Computed values

trigonal SbBN$_{2}$ (space group No. 164) | HSE06@PBE | theoretical smallest valence-to-conduction band gap at the same k-point: 2.721 eV
monoclinic SnGe (space group No. 12), biaxial ε$_{∥}$ = +4.5%, (010) plane | PBEsol | lowest optical phonon frequency at Γ (imaginary shown as negative): 41.78 cm^-1
K2MgHfO4 (space group C2/m), +2% uniaxial strain along [001], other dimensions held | PBE | theoretical smallest valence-to-conduction band gap at the same k-point: 3.871 eV
cubic In$_{2}$O (indium(I) oxide) (space group No. 224) | PBE | mean density of states in a window of roughly ±0.2 eV centred on E$_{F}$: 0.496 states/eV per atom
tetragonal Sc$_{2}$GaN$_{3}$ (space group No. 139), uniaxially strained by -3.6% along [001] | r²SCAN | mean atomic volume: 10.8 Å^3/atom
LiCoOSe (space group R3m) | PBEsol | hole eff. mass (directional harmonic avg.): 3.354 m_e | arithmetic mean of the Voigt and Reuss shear moduli: 19.10 GPa | VRH Young's modulus: 51.17 GPa | elastic stiffness coefficient c$_{11}$: 171.0 GPa | elastic stiffness coefficient c$_{12}$: 54.09 GPa
hexagonal HfCrN$_{2}$ (space group No. 187) | PBE | ΔH$_{f}$: -0.76 eV atom⁻¹
tetragonal HfTiN$_{2}$ (space group No. 123), in the unit cell of HfZrN$_{2}$ | LDA | Debye temperature from elastic constants: 574.6 K
SnSiGe2 (space group P-4m2), +3.6% uniaxial strain along [001] | PBE | mean transverse normal strain: -0.902 %
tetragonal TiTaMo$_{2}$ (space group No. 123) | PBE | mean density of states in a window of roughly ±0.2 eV centred on E$_{F}$: 1.195 states/eV per atom | Fermi velocity averaged over the Fermi surface: 4.656 10⁵ m/s
NiAs-type nickel bismuthide, +1.6% equibiaxial strain in (11$\bar{2}$0), other strain components zero | PBEsol | mean nearest-neighbour (NN) spacing: 2.674 Å | smallest first-neighbour distance of nickel: 2.626 Å | d$_{max}$ from Ni to its first coordination shell: 2.735 Å
MgCdZn2O4 (space group P3m1) | PBEsol | Debye temperature from elastic constants: 335.9 K
β-TaNO (space group No. 14), uniaxially strained by -1.2% along [001] | PBE | lowest optical phonon frequency at Γ (imaginary shown as negative): 125.6 cm^-1
hexagonal MnPtGa (space group No. 194), biaxial ε$_{∥}$ = -0.8%, (0001) plane | TPSS | magnetic moment per atom: 1.11 μB per atom [observed: unstrained MnPtGa (Ni2In type, P63/mmc): saturation moment per atom = 1.05 μB (powder, magnetometry)]
hexagonal NaLiS$_{2}$ (space group No. 187) | PBEsol | ρ: 2.054 g/cc | mean nearest-neighbour (NN) spacing: 2.447 Å | lattice parameter a: 4.223 Å | lattice parameter c: 19.69 Å
trigonal Mg$_{2}$CdZnS$_{4}$ (space group No. 156) | PBEsol | Debye temperature from elastic constants: 292.1 K